TaMo7 (R-3m), (10-10) surface, 3.9 Å film by DFT-PBEsol -> electron work function 4.20 eV
orthorhombic Sc3GeS2(001) surface (Immm), 16.7 Å thin film by DFT-PBEsol -> electron work function 2.83 eV
W5Mo4, (100)-oriented slab, ≈9 Å thick, W → Ru substitution at the outermost W sites by DFT-PBEsol -> electron work function 4.21 eV
SrYZn2Ga2 (P-3m1), (11-20) surface, 4.4 Å film by DFT-r2SCAN (remark: doubtful) -> electron work function 3.44 eV
RhNiCuGa, (110)-oriented slab, ≈8 Å thick, Cu → Au substitution at the outermost Cu sites by DFT-PBEsol -> electron work function 5.16 eV
Mg6In2N (Fm-3m), (111) surface, 20.4 Å film by r2SCAN+D3(BJ)-ATM+SOC -> electron work function 3.95 eV
trigonal Hf2Zr3N4(10-10) surface (P-3m1), 5.6 Å thin film by BEEF-vdW -> electron work function 3.89 eV
tetragonal Zr4NiGe(100) surface (I422), 6.5 Å thin film by DFT (LDA) -> electron work function 3.33 eV
tetragonal Mg2Sc3Cu(110) surface (P4/mmm), 4.6 Å thin film by DFT (LDA) -> electron work function 3.49 eV
tetragonal YNbSn(100) surface (P4/nmm), 6.2 Å thin film by rev-vdW-DF2 -> electron work function 3.86 eV
Sn2AsTe (R-3m), (11-20) surface, 4.2 Å film by DFT-r2SCAN -> electron work function 4.74 eV
WMo2Se4Te2, As at the Se position (site 2 of 4) in a sheet, 1 out of 12 by optB86b-vdW (remark: doubtful) -> electron work function 5.63 eV
tetragonal Pt5Zn4Ga(110) surface (P4/mmm), 8.0 Å thin film by r2SCAN+SOC -> electron work function 4.77 eV
tetragonal SrIr2Si2(100) surface (I4/mmm), 4.1 Å thin film by DFT-PBEsol -> electron work function 4.06 eV
rhombohedral VSn2S6 (R-3), free-standing 2D crystal, thickness of 2 layers by HSE06+D3(BJ) -> electron work function 6.15 eV
rhombohedral Hf3RhS6(11-20) surface (R-3), 12.1 Å thin film by TM -> electron work function 5.00 eV
orthorhombic La2PdAs(110) surface (Cmcm), 8.1 Å thin film by DFT-HSE06 -> electron work function 2.34 eV
Bi2CuO4 (I4/mmm), (100) surface, 5.9 Å film by DFT-HSE06 (remark: doubtful) -> electron work function 4.71 eV [observed: Bi2CuO4 (P4/ncc): work function 5.79 eV (film, UPS secondary-electron cutoff)]
Ir2PdSi2 (P4/mbm), (100) surface, 17.5 Å film by DFT-r2SCAN -> electron work function 5.05 eV
orthorhombic Zr2InN(001) surface (Cmcm), 4.6 Å thin film by r2SCAN+SOC -> electron work function 3.43 eV
WCr3, (110)-oriented slab, ≈8 Å thick, Cr → Mo substitution at the outermost Cr sites by DFT (LDA) -> electron work function 5.22 eV
rhombohedral VSn2Se6 (R-3), free-standing 2D crystal, thickness of 2 layers by r2SCAN+D3(BJ) (remark: not the ground state; doubtful) -> electron work function 5.85 eV
SrCa4Au2, (001)-oriented slab, around 8 Å in thickness, indices relative to the ordered structure's axes by AM05 -> electron work function 1.34 eV
orthorhombic FeCo3Pd3(100) surface (Imm2), 4.0 Å thin film by DFT-r2SCAN -> electron work function 4.40 eV